{"formula": "ZrSnSe4", "sg": "Imm2", "xc": "derived from AMSET without the carriers' screening of phonons (r2SCAN's bands fitted to HSE06's, with spin-orbit coupling), and from the phonons' Boltzmann equation (r2SCAN+rVV10)", "maximum n-type thermoelectric figure of merit at 900 K (κ_L scaled from 300 K)": 1.405}
{"formula": "Rb3BP2", "sg": "C2/c", "xc": "r2SCAN+rVV10", "magnetization M [Bohr magnetons per atom]": 0.00}
{"formula": "monoclinic MgTi2O2(PO4)2", "sg": "P21/c", "xc": "r2SCAN+U", "bulk modulus K [GPa]": 113}
{"formula": "Zr4NiZn", "sg": "P4/mcc", "xc": "r2SCAN", "volume [Å³/atom]": 19.2}
{"formula": "arsenopyrite-type RuAsS", "xc": "r2SCAN+rVV10", "magnetization M [Bohr magnetons per atom]": 0.00}
{"formula": "rhombohedral Cd4SeS3", "sg": "R3m", "xc": "r2SCAN", "shear modulus μ [GPa]": 17, "Young modulus [GPa]": 45}
{"formula": "orthorhombic lanthanum tritelluride", "sg": "Cmcm", "xc": "G0W0 from r2SCAN", "remark": "a lower bound", "G0W0 electron lifetime at 2 eV [fs]": 32.9, "hot-electron inelastic mean free path at 2 eV calculated with G0W0 [nm]": 8.8}
{"formula": "YRhGe2", "sg": "Cmcm", "xc": "r2SCAN", "volume [Å³/atom]": 19.1}
{"formula": "tetragonal PbY5Te4", "sg": "I4/m", "xc": "Eliashberg theory (on r2SCAN's linear response, with PBEsol's spin-orbit correction)", "Sommerfeld coefficient γ (r2SCAN, SOC-corrected where applicable) [mJ/(mol K²)]": 15.77, "anisotropic Eliashberg T_c (r2SCAN, with any spin-orbit correction) [K]": 0.5, "λ_ep": 0.45, "T_c (isotropic Migdal–Eliashberg) [K]": 0.5, "defect-free London length λ_L calculated with r2SCAN, including the spin-orbit correction if any [nm]": 59, "r2SCAN superconducting coherence length in the clean limit, including any spin-orbit correction [nm]": 1323}
{"formula": "tetragonal MgFe4", "sg": "I4/m", "xc": "r2SCAN, with independent particles", "extinction coefficient k of the film at 193 nm": 1.81, "index of refraction of the film at 193 nm": 1.69, "thickness giving an optical density (OD) of 3 at a wavelength of 193 nm [nm]": 60}
{"formula": "tetragonal Ca4SbAsO", "sg": "I4mm", "xc": "rev-vdW-DF2", "density [g cm⁻³]": 3.70, "energy relative to competing phases [meV/atom]": 3}
{"formula": "tetragonal V5Ge3", "sg": "I4/mcm", "xc": "G0W0 from r2SCAN", "G0W0 electron lifetime at 2 eV [fs]": 4.3, "hot-electron inelastic mean free path at 2 eV calculated with G0W0 [nm]": 0.5, "hot-electron inelastic mean free path at 5 eV calculated with G0W0 [nm]": 0.3, "G0W0 quasiparticle lifetime of holes 2 eV below the Fermi level [fs]": 4.5, "hot-hole inelastic mean free path λ_h at 2 eV from one-shot GW [nm]": 0.69}
{"formula": "tetragonal TiGe2O6", "sg": "P42/mnm", "xc": "QSGW with the vertex", "E_g (QSGW with vertex corrections) [eV]": 4.43, "minimum vertical gap E_g,dir at the vertex-corrected QSGW level [eV]": 4.43}
{"formula": "tetragonal PdO", "sg": "P42/mmc", "expt.": "volume = 12.23 Å³/atom (diffraction)", "xc": "r2SCAN", "volume [Å³/atom]": 12.5}
{"formula": "ScAl3N4", "sg": "Cm", "xc": "HSE06", "volume [Å³/atom]": 11.3}
{"formula": "monoclinic Mg4VO5", "sg": "C2/m", "case": "temperature: 300, mass of: V, mass: 24.3", "xc": "Boltzmann equation in the hybrid HSE06, with V's mass set to 24.3", "average phonon linewidth-to-frequency ratio at 300 K from the HSE06 Boltzmann transport equation with the mass of one element altered [%]": 0.68, "wave-like tunneling fraction of κ_L at 300 K from the HSE06 Boltzmann transport equation with one element's atomic mass altered [%]": 2.37, "proportion of heat-carrying phonon scattering due to 4-phonon interactions at 300 K (Peierls-Boltzmann equation, HSE06 hybrid functional, one element assigned a different mass) [%]": 8.5, "Λ_50% of κ_L accumulation (300 K, BTE, HSE06, one element's mass changed) [nm]": 37.7}